Ca2BeIrO6 (space group Pc) by r2SCAN meta-GGA => net magnetic moment 0.00 μB per atom
Li3La3Sb4 (space group I-43d) by r2SCAN+rVV10 => density 6.12 g/cm³, energy above competing phases 176 meV/atom, cohesive energy 3.92 eV/atom
LuCuFeO4 (space group Cm), pair: Cu Fe by a learned potential => cost of the cheapest exchange of two atoms by a learned potential -1.04 eV, height of the lowest other order in a small cell by a learned potential -58 meV per atom
silane (SiH4) (space group I-43m) by r2SCAN+D4, harmonic => lowest optical phonon at Γ (negative if imaginary) by r2SCAN 242 cm⁻¹, highest phonon at Γ without the LO shift by r2SCAN 2237 cm⁻¹, lowest phonon among the waves that double the cell (negative if imaginary) by r2SCAN 15 cm⁻¹, top of the phonon spectrum by r2SCAN 2261 cm⁻¹
NaCu3S2 (space group P-42m) by HSE06 hybrid DFT => computed band gap 1.68 eV
BaSrSnO4 (space group P4/nmm) by HSE06 hybrid DFT => volume 15.6 Å³ per atom
Rh3Si2 (space group P-3m1) by r2SCAN meta-GGA => net magnetic moment 0.00 μB per atom
K4Nb2Mo3O16 (space group Fmm2) by r2SCAN meta-GGA => net magnetic moment 0.00 μB per atom
CsAuBiAs (space group Cmc21) by r2SCAN+rVV10 => net magnetic moment 0.00 μB per atom
Ac3O4(N3) (space group Cmmm) by r2SCANh => net magnetic moment 0.00 μB per atom
SmMg2Cu2Sb3 (space group P3m1) by r2SCAN meta-GGA => volume 22.6 Å³ per atom
LiAsSe2 (space group Cc) by r2SCAN meta-GGA => computed band gap 0.93 eV [experiment: band gap = 1.11 eV (powder)]
TmCuO3 (space group P63/mmc) by r2SCAN meta-GGA => formation energy -2.29 eV per atom
TiPtSi (space group Pnma) by r2SCAN meta-GGA => density 10.17 g/cm³, cohesive energy 6.08 eV/atom, states at Fermi level 0.14 per eV per atom
strontium aluminum fluoride (SrAlF5) (space group C2/c) by r2SCAN meta-GGA => density 3.42 g/cm³, energy above competing phases 46 meV/atom, cohesive energy 5.41 eV/atom
LiBeF3 (space group R-3c) by PBE0 => formation energy -3.20 eV per atom [experiment: LiBeF3 (phase not stated): formation enthalpy = -394.8 kcal/mol (298 K)]